According to HSE06, SrPbCu2P2 [P-3m1] (on the lattice of SrPbCu2As2) (remark: doubtful) has a computed bandgap energy of 0.3 eV.
At the TM level, ordered AlP0.5Sb0.5 [P3m1] (uniaxial [11-20] strain of -1.5%) shows a computed bandgap energy of 0.4 eV.
At the HSE06 level, CsCl-type AgLa shows a computed bandgap energy of 0.0 eV. When it is measured, the band gap is 0 eV (a metal, no gap).
At the TPSS level, zinc blende cadmium sulfide [F-43m] shows a computed bandgap energy of 1.2 eV. Measurements on CdS (F-43m) find a band gap of 2.4 eV (zincblende, 300 K, direct).
According to HSE06, ordered Zn0.5Cd0.5O [P-4m2] has a computed bandgap energy of 1.3 eV.
At the r2SCAN-L level, Sc2GeC [R3m] shows a computed bandgap energy of 0.0 eV.
At the rev-vdW-DF2 level, AsNbO4 [Cmc21] shows a computed bandgap energy of 2.2 eV.
According to HSE06, La3SbBiAs [C2/c] (2 GPa) has a computed bandgap energy of 0.0 eV.
At the optB88-vdW level, PbSnSeTe [Pmn21] shows a computed bandgap energy of 0.7 eV.
At the HSE06 level, MoPbF6 [R-3m] (lattice fixed to that of BaMoF6) (remark: doubtful) shows a computed bandgap energy of 2.2 eV.
According to HISS+SOC, ordered Ge0.875Si0.125 [Cm] ([100], [010] shear strain component = +6.75%) has a computed bandgap energy of 0.7 eV.
According to LDA, GaHg2AgTe4 [I-42m] (lattice fixed to that of AgCd2GaTe4) has a computed bandgap energy of 0.0 eV.
According to HISS, Zn4Cu6VTa [I4/mmm] ([110], [001] shear strain component = +2.4%) (remark: doubtful: it relaxed to a cell whose proportions differ from the given one's by over 8%) has a computed bandgap energy of 0.0 eV.
At the LDA level, Ru3Ti2Hf [P4/mmm] shows a computed bandgap energy of 0.0 eV.
According to r²SCAN, Ti2NAs [P63/mmc] has a computed bandgap energy of 0.0 eV.
According to TM, MoMg3P4 [Pmn21] (uniaxial [100] strain of +1%, laterally clamped) has a computed bandgap energy of 0.8 eV.
At the r2SCAN-L level, Ag4ZnCa [F-43m] shows a computed bandgap energy of 0.0 eV.
At the GGA-PBEsol level, HfNa2TeO6 [R-3] shows a computed bandgap energy of 2.9 eV.
According to HSE06, V2Zr3CN4 [P3m1] has a computed bandgap energy of 0.0 eV.
According to LC-ωPBE, Hf2CaSrN4 [P4mm] (biaxially strained by +1.6% in the (001) plane, cell otherwise fixed) has a computed bandgap energy of 7.7 eV.
At the PBE0 level, 2H-YCuO2 [P63/mmc] (at 10 GPa) shows a computed bandgap energy of 4.9 eV. Experiment gives YCuO2 (phase not stated) at ambient pressure an optical gap of 3.5 eV.
According to HSE06, MnCo [R-3m] has a computed bandgap energy of 0.0 eV.
At the HSE06 level, Sc3BSn [Pm-3m] shows a computed bandgap energy of 0.0 eV.
According to HSE06, SrSiN2 [Cmce] has a computed bandgap energy of 3.8 eV. Experiment gives SrSiN2 (P21/c) an optical gap of 4.2 eV (roughly, at an unstated temperature).
According to HISS, MoV3S5Se3 [P3m1] (lattice fixed to that of W3MoS5Se3) has a computed bandgap energy of 0.0 eV.
According to LDA, BiY2SbSe6 [Pm] has a computed bandgap energy of 0.7 eV.
According to HSEsol, scandium phosphate (ScPO4) [Cmmm] (lattice fixed to that of ScSbO4) has a computed bandgap energy of 1.7 eV. Measurements on unstrained ScPO4 (I41/amd) find an optical gap of 7.5 eV (powder, exciton peak in VUV luminescence excitation spectrum).
According to r2SCAN+SOC, CdPbPAs [R3m] (on the lattice of CdSnPAs) has a computed bandgap energy of 0.0 eV.
At the LDA level, AlCo7 [Fm-3m] (uniaxial [001] strain of -1.5%) shows a computed bandgap energy of 0.0 eV.
At the r²SCAN level, SnCaF6 [P312] (8 GPa) shows a computed bandgap energy of 6.7 eV.
At the M06-HF level, Ba3Na3P2Sb [P-62m] shows a computed bandgap energy of 5.4 eV.
At the HSE06 level, ScLuB2O6 [R-3] (uniaxial [0001] strain of +1%, laterally clamped) shows a computed bandgap energy of 6.5 eV.